| crystal | symmetry | case | functional | remark | result | expt. |
|---|---|---|---|---|---|---|
| trigonal Mg2CdZnO4 | P3m1, no. 156 | 6 GPa | GW (G0W0 from PBEsol) | - | calculated min. direct gap 2.241 eV | - |
| cubic perovskite SrZrO3 | - | 1.5 GPa | PET-MAD-S 1.6 (machine-learned potential) | - | V/N 14.1 Å^3/atom | SrZrO3 (Pnma) at ambient pressure: volume 13.79 Å³/atom (diffraction) |
| tetragonal AgTl | P4/mmm, no. 123 | using the AgCd cell parameters | LDA | - | mean nearest-neighbour distance 2.852 angstrom; mean Tl-site bond distance (CN = 12) 2.920 angstrom | - |
| cubic Ca2TiSnO6 | Fm-3m, no. 225 | - | PBEsol | - | ρ 4.679 g/cm³; mean nearest-neighbour distance 2.100 angstrom; unit-cell parameter a 7.865 angstrom; mean Ca-site bond distance (CN = 12) 2.781 angstrom | - |
| tetragonal KCo2SbAs | I4mm, no. 107 | - | PBEsol | - | V/N 20.5 Å^3/atom | - |
| PbHgSe2 | R-3m | at 6 GPa | PBE | - | unit-cell parameter a 4.153 angstrom; cell parameter along the c axis 19.81 angstrom; ρ 9.524 g/cm³; mean nearest-neighbour distance 2.879 angstrom; distance from mercury to the closest atom in its first coordination shell 2.845 angstrom; longest Hg bond length in the first coordination shell 2.845 angstrom | - |
| rhombohedral ZrCl | R-3m, no. 166 | - | r2SCAN+rVV10 | - | Fermi velocity averaged over the Fermi surface 2.276 10⁵ m/s | - |
| tetragonal SrN2 | I4/mmm, no. 139 | - | PBE | - | electronic DOS in a window of about ±0.2 eV centered on the Fermi energy 0.523 states/eV per atom; Fermi velocity averaged over the Fermi surface 4.997 10⁵ m/s | - |
| NaCl-type LiI | - | - | PBE+D3(BJ) | - | mean electronic dielectric constant ε_∞ 4.332; directionally averaged long-wavelength refractive index 2.081; birefringence Δn (n_e − n_o) 0.000 | electronic permittivity 3.8, refractive index 1.96 (NaCl type, single crystal, at 470 nm) |
| Ta2O5 | Pmm2 | - | HSE06@PBE | - | calculated band-gap energy 3.87 eV | Ta2O5 (phase not stated): band gap 4.2 eV (300 K) |
| orthorhombic TiSiSe2 | Pmm2, no. 25 | using the TiSiS2 cell parameters | rev-vdW-DF2 | - | mean nearest-neighbour distance 2.519 angstrom; d_avg (Se site to first-shell neighbours) 2.534 angstrom | - |
| trigonal In5GaN6 | P3m1, no. 156 | -1% strain applied along the [0001] axis | PET-MAD-S 1.6 (machine-learned potential) | - | V/N 14.8 Å^3/atom | - |
| CuGaSi | P42/mmc | - | PBE | doubtful | electronic DOS in a window of about ±0.4 eV centered on the Fermi energy 0.319 states/eV per atom | - |
| monoclinic La2YLuO6 | Pm, no. 6 | under biaxial strain of -0.8% in the (100) plane | PBE | - | longest Lu bond length in the first coordination shell 2.673 angstrom; out-of-plane strain normal to (100) 0.877 % | - |
| rhombohedral TaZrCN | R3m, no. 160 | - | PBE | doubtful: it includes the strain energy of another functional's geometry | ΔH_f -1.24 eV per atom | - |
| hexagonal CdGa2SnO6 | P-6m2, no. 187 | - | WC | - | electronic DOS in a window of about ±0.2 eV centered on the Fermi energy 0.102 states/eV per atom | - |
| Cu3V2Sb4 | P63/mmc | - | RPBE | - | V/N 19.7 Å^3/atom | - |
| orthorhombic Li2Si2O5 | Ccc2, no. 37 | +3% biaxial strain in (001), no Poisson relaxation | GLLB-SC | doubtful | directional harmonic mean hole mass ⟨1/m_h*⟩⁻¹ 5.782 m_e | - |
| trigonal SnSi2 | P-3m1, no. 164 | - | PBEsol | - | electronic DOS in a window of about ±0.2 eV centered on the Fermi energy 0.271 states/eV per atom | - |
| tetragonal ZnPb3O4 | P4mm, no. 99 | -0.5% strain applied along the [100] axis | PBE+D3(BJ) | - | V/N 18.4 Å^3/atom | - |
| WRu | Cmmm | on the lattice of WMo | LDA | - | softest optical mode frequency at q = 0 (negative if unstable) -96.17 cm⁻¹ | - |
| orthorhombic Sc2Co3Al9 | Cmcm, no. 63 | - | PBE | - | total magnetic moment per atom 0.00 μB/atom | - |
| monoclinic HfTi3Si4 | P2_1/m, no. 11 | under biaxial strain of +3% in the (001) plane | WC | - | electronic DOS in a window of about ±0.4 eV centered on the Fermi energy 0.441 states/eV per atom | - |
| Tl2Ge2Br3I3 | Cm | - | PBEsol | - | calculated min. direct gap 0.545 eV | - |
| CoNiSn8 | C222 | - | optB86b-vdW | - | ΔH_f -0.13 eV per atom | - |
| cubic Mn3Ga | Fm-3m, no. 225 | - | PBEsol | not the ground state | elastic stiffness coefficient c12 196.6 GPa; elastic stiffness coefficient c44 137.6 GPa; maximum local spin moment 1.177 μ_B; ν_H 0.331; v_L (polycrystal) 6.261 km/s; S-wave velocity of the polycrystalline material 3.147 km/s | Mn3Ga (I4/mmm): ordered moment 2 μB (powder, for Mn, neutron diffraction) |
| hexagonal TaNbN2 | P-6m2, no. 187 | under biaxial strain of -1.5% in the (0001) plane | PBE | - | electronic DOS in a window of about ±0.2 eV centered on the Fermi energy 0.185 states/eV per atom; Fermi velocity averaged over the Fermi surface 4.184 10⁵ m/s; energy relative to the unstrained structure 11.63 meV/atom; half-trace of the in-plane stress tensor (compression negative) -11.85 GPa | - |
| CsCl-type LaIn | Pm-3m | - | PBEsol | - | electronic DOS in a window of about ±0.2 eV centered on the Fermi energy 0.585 states/eV per atom; Fermi velocity averaged over the Fermi surface 3.322 10⁵ m/s; modulus of rigidity (Hill average) 22.08 GPa; Young's modulus (Voigt–Reuss–Hill average) 58.37 GPa; elastic stiffness coefficient c11 65.79 GPa; elastic stiffness coefficient c12 48.83 GPa | - |
| orthorhombic MgFeB3O7 | Cmme, no. 67 | - | PBE+U | - | V/N 8.8 Å^3/atom | - |
| Al3Ga3WO12 | R3 | - | HSE06 | - | calculated band-gap energy 4.29 eV | - |
| WNbIrPt | Pmm2 | - | rSCAN | - | calculated band-gap energy 0.00 eV | - |
| orthorhombic Mg3HgO4 | Cmmm, no. 65 | - | MACE-MPA-0 (machine-learned potential) | - | modulus of rigidity (Hill average) 50.70 GPa; Young's modulus (Voigt–Reuss–Hill average) 135.1 GPa | - |